First-principles data

With HSE06, we obtain for cubic rubidium lithium yttrium fluoride Rb2LiYF6 [Fm-3m] a calculated band gap of 9.23 eV. Calculations on orthorhombic Cu2HgTiSe2Te2 [Fmm2] with AM05 yield a calculated band gap of 0.00 eV. Calculations on AlAgSeS [P3m1] with HSE06 (remark: without LO-TO splitting) yield a highest zone-center phonon of 451 cm⁻¹. Calculations on ZnInGaGeN4 [Pm] with HISS+SOC yield a calculated band gap of 2.05 eV. Calculations on hexagonal intermetallic Ca3CuAl3Sn2 [P-62m] with PBEsol (remark: without LO-TO splitting) yield a highest zone-center phonon of 301 cm⁻¹. In experiments on LaGaO3 (R-3c), the volume is 11.91 Å³/atom (diffraction). With PET-OMat-S (machine-learned potential), we obtain for rhombohedral LaGaO3 [R-3c] a volume of 12.2 Å³ per atom. Calculations on monoclinic ordered HgS0.25Se0.75 [Cm] with PBEsol yield a shear modulus (Hill average) of 14.19 GPa, a Young's modulus (Hill average) of 39.06 GPa, a Poisson's ratio (Hill average) of 0.377, a longitudinal speed of sound in a polycrystal of 3.002 km/s, a transverse speed of sound in a polycrystal of 1.335 km/s and an elastic Debye temperature of 147.8 K. With HSE06, we obtain for orthorhombic intermetallic Zr4Mo4Al3Ga [Amm2] (+2.4% biaxial strain in the (001) plane) a calculated band gap of 0.00 eV. Calculations on monoclinic Mg2HgZnTeS3 [Cm] with PBEsol yield an electron effective mass of 0.16 electron masses. With HSE06, we obtain for rhombohedral zirconium indium nitride Zr2InN [R3m] (remark: doubtful: it includes the strain energy of another functional's geometry) a formation energy of -1.17 eV per atom. Calculations on trigonal Sn2Sb2Te5 [P-3m1] with HSE06 yield a calculated band gap of 0.45 eV. Calculations on tetragonal Ca2CdSe2F2 [P-4m2] with r²SCAN (remark: doubtful) yield a hole mass (harmonic mean over directions) of 1.068 m_e. Calculations on Na2LiAsSe4 [I-4] with PET-OMat-S (machine-learned potential) (remark: doubtful: the cell is unstable against strain in DFT) yield an elastic constant C11 of 39.43 GPa, an elastic constant C12 of 14.62 GPa, an elastic constant C13 of 17.87 GPa, an elastic constant C33 of 20.94 GPa and an elastic constant C44 of 10.39 GPa. Calculations on chalcopyrite MgSiSb2 with PBEsol yield a highest zone-centre vibration of the computed cell of 335.6 cm⁻¹. With LDA, we obtain for tetragonal zinc titanium nitride ZnTiN2 [I-42d] (remark: doubtful: it includes the strain energy of another functional's geometry) a formation energy of -1.11 eV per atom. When unstrained SiO2 (P41212) is measured, the volume is 14.27 Å³/atom (296 K, diffraction). With HSE06, we obtain for α-cristobalite SiO2 [P4_12_12] (+0.5% biaxial strain in the (001) plane) a volume of 15.4 Å³ per atom.